{"compound": "Mn3Co2IrSi6", "space_group": "C2/m", "method": "HSE06", "theoretical E_g [eV]": 0.0}
{"compound": "AlB3As4", "space_group": "R3m", "method": "HSE06", "theoretical E_g [eV]": 0.7}
{"compound": "CrCoNi2", "space_group": "P4/mmm", "method": "PBEsol+DMFT", "theoretical E_g [eV]": 0.0}
{"compound": "RhAu3Cu4(1 0 0) surface", "space_group": "C2/m", "system": "thickness t = 6.0 Å", "method": "HSE06", "theoretical E_g [eV]": 0.0}
{"compound": "Pd5AgZn4(1 1 0) surface", "space_group": "P4/mmm", "system": "thickness t = 8.2 Å", "method": "PBEsol", "theoretical E_g [eV]": 0.0}
{"compound": "Sr2OTe", "space_group": "Cmcm", "method": "HISS+SOC", "theoretical E_g [eV]": 2.5}
{"compound": "SrAgP", "space_group": "P63/mmc", "system": "(11-20) surface, 8.7 Å film", "method": "r²SCAN", "theoretical E_g [eV]": 0.6}
{"compound": "GeSi5C2", "space_group": "P3m1", "method": "HSEsol", "theoretical E_g [eV]": 0.0}
{"compound": "SrRhPdP2(1 0 0) surface", "space_group": "I-4m2", "system": "thickness t = 4.1 Å", "method": "HSE06", "theoretical E_g [eV]": 0.0}
{"compound": "Mo2WZrS6Te2", "space_group": "Cm", "method": "r²SCAN+D3(BJ)", "theoretical E_g [eV]": 0.0}
{"compound": "RbScHgBr6", "space_group": "P312", "system": "(11-20) surface, 7.1 Å film", "method": "HSEsol", "theoretical E_g [eV]": 3.8}
{"compound": "orthorhombic germanium monosulfide", "space_group": "Pnma", "system": "isolated sheet, N = 2 layers", "method": "PBE0@PBE", "theoretical E_g [eV]": 2.7, "experiment": "GeS (Pnma): band gap 1.6 eV (nanostructure, 60 layers, absorption edge)"}
{"compound": "Ti4TaAl5(1 1 0) surface", "space_group": "P4/mmm", "system": "thickness t = 7.9 Å", "method": "HSE06", "theoretical E_g [eV]": 0.0}
{"compound": "AgIn5", "space_group": "P4/mmm", "system": "(110) surface, 9.2 Å film", "method": "HSE06", "theoretical E_g [eV]": 0.0}
{"compound": "NaAg2Cl3", "space_group": "I4/mmm", "method": "HISS", "theoretical E_g [eV]": 3.6}
{"compound": "LiLuNiGe(1 1 0) surface", "space_group": "F-43m", "system": "thickness t = 4.3 Å", "method": "HSE06", "theoretical E_g [eV]": 0.0}